First-principles data

crystal, space group, case, functional, volume [Å3/atom], experimental value
SiO2, Pna21, -3% uniaxial strain along [001], Tersoff (force field), 16, "unstrained SiO2 (P3221): volume 12.56 Å³/atom (298 K, diffraction)"
orthorhombic SrAl2ZrO6, Imm2, -, GGA-PBEsol, 10, -
rhombohedral RbLuO2, R-3m, -, r²SCAN, 16, volume 15.98 Å³/atom (diffraction)
CdBeSeTe, P3m1, -, GGA-PBEsol, 25, -
Pt4AgLiIn2, P4/mmm, -, GGA-PBE, 17, -
trigonal CdZnSe2, P3m1, -, GGA-PBEsol, 25, -
monoclinic ScBSb2, Cm, -, MACE-MPA-0 (machine-learned potential), 22, -
orthorhombic LaNiGa2, Cmmm, +3.6% uniaxial strain along [010], PET-OMat-S (machine-learned potential), 20, -